Computed values

AlCuPd2 (#187), pressurized to 4 GPa | PBEsol | density of states within about 0.2 eV of the Fermi energy 0.494 states/eV per atom
MoS8Ti2W (#156), [1-100], [11-20] shear strain component = +3.6% | GFN1-xTB (tight binding) | density of states within about 0.4 eV of the Fermi energy 0.388 states/eV per atom | E(ε) − E(0) 3.620 meV per atom | shear stress σ_s 1.877 GPa
BiS3Sb (#26) | PBE (remark: doubtful) | average electron effective mass 0.38 m_e
Ag2HgNi (#12), +0.8% equibiaxial strain in (100) | MACE-MPA-0 (machine-learned potential) | E(ε) − E(0) 0.775 meV per atom | half-trace of the in-plane stress tensor (compression negative) 0.925 GPa
CoCuNi2 (#216) | PBE | theoretical density 8.878 g/cc | mean distance to the closest neighbouring atom 2.442 angstrom | lattice constant a 5.641 angstrom | mean distance between the copper site and the 8 closest atoms 2.442 angstrom
hexagonal tungsten mononitride (#187) | PBEsol | elastic-constant Debye temperature T_D 515.5 K
InGaN2 (Cm) | PBEsol | calculated electronic band gap 0.46 eV [measured: In0.5Ga0.5N (alloy, wurtzite, P63mc): band gap 1.75 eV (film, 295 K, optical absorption)]
Cd2SeTe (#160) | PBEsol (remark: without LO-TO splitting) | top zone-centre optical mode 176 cm-1
Hg4SSe2Te (P3m1), on the lattice of Cd4SSe2Te | PET-MAD-S 1.6 (machine-learned potential) | elastic stiffness constant C44 9.99 GPa | Poisson's ratio ν_H in the Hill approximation 0.390 | isotropic aggregate V_P 2.929 km s⁻¹ | polycrystalline shear wave velocity 1.244 km s⁻¹ | elastic-constant Debye temperature T_D 135.7 K
As2In8P3Sb3 (#6), -1.5% equibiaxial strain in (100) | PBEsol | lattice constant a 7.611 angstrom | cell parameter along the b axis 8.587 angstrom | c 7.455 angstrom | theoretical density 5.498 g/cc | mean distance to the closest neighbouring atom 2.595 angstrom | minimum distance from In to its nearest neighbors 2.521 angstrom
SRO327 (#139) | r2SCAN | density of states within about 0.4 eV of the Fermi energy 0.236 states/eV per atom | spin polarization near the Fermi level -73.63 % | maximum spin magnetic moment on a single atom 1.489 μ_B
Mn2S4Sn (#65), -1.2% equibiaxial strain in (001) | PBEsol | average volume per atom 18.4 Å³/atom
O5RuW (#38), [010], [001] shear strain component = +3.38% | PBEsol | density of states within about 0.2 eV of the Fermi energy 0.245 states/eV per atom | E(ε) − E(0) 1.402 meV per atom | shear stress σ_s 1.027 GPa
tausonite (strontium titanium trioxide) | PBEsol | average volume per atom 11.8 Å³/atom [measured: volume 11.85 Å³/atom (diffraction)]
Hf4SSeTe6, ultrathin sheet | PBE+D3(BJ) | calculated electronic band gap 0.00 eV
copper indium oxide (#99) | r2SCAN (remark: doubtful: it includes the strain energy of another functional's geometry) | ΔH_f -0.82 eV atom⁻¹
Ge3N8Si3 (#9), +2% equibiaxial strain in (100) | r²SCAN+D3(BJ)-ATM | average electron effective mass 0.35 m_e
manganese(II) metavanadate (#12), pressurized to 16 GPa | r2SCAN | maximum spin magnetic moment on a single atom 4.148 μ_B
platinum monogermanide (#198) | BLYP | average volume per atom 18.5 Å³/atom [measured: PtGe (Pnma): volume 16.08 Å³/atom (diffraction)]
MoSe8W3 (#187) | GFN1-xTB (tight binding) (remark: doubtful: it relaxed to a cell whose proportions differ from the given one's by over 8%) | elastic stiffness constant C13 10.41 GPa | elastic stiffness constant C33 76.49 GPa | elastic stiffness constant C44 13.66 GPa | Poisson's ratio ν_H in the Hill approximation 0.225
Co2FeSi (#225) | PBE | net spin moment 1.32 Bohr magnetons per atom [measured: saturation moment per atom 1.468 μB]
HgSe2Zn (#160) | PBE | average volume per atom 27.1 Å³/atom
Sc3MoN (Pm-3m) | PBEsol | average volume per atom 16.4 Å³/atom
VN (P63/mmc), +0.5% biaxial strain in the (0001) plane | PET-OMat-S (machine-learned potential) | lowest zone-centre optic mode frequency (negative when imaginary) 247.0 cm-1
half-Heusler MgPtSb | LDA | average volume per atom 20.0 Å³/atom
HfMoS4 (P-6m2), -1% biaxial strain in the (0001) plane | PBE+D3(BJ) | E(ε) − E(0) 3.086 meV per atom | half-trace of the in-plane stress tensor (compression negative) -2.455 GPa
Re2SSe3 (P3m1) | rev-vdW-DF2 | average volume per atom 19.3 Å³/atom
Cd2In3ScO8 (R-3m) | PW91 | calculated electronic band gap 1.51 eV
Al3CoNiRh (#99) | LDA | net spin moment 0.04 Bohr magnetons per atom
AsB4N3 (#187) | MACE-MPA-0+D3(BJ) (machine-learned potential) | lowest zone-centre optic mode frequency (negative when imaginary) -635.6 cm-1
B2 MgAg (Pm-3m) | PBEsol | bulk modulus 73 GPa [measured: bulk modulus 66 GPa]
Ge2SeTe (#160), -1% equibiaxial strain in (0001) | PBE | E(ε) − E(0) 1.541 meV per atom | half-trace of the in-plane stress tensor (compression negative) -0.950 GPa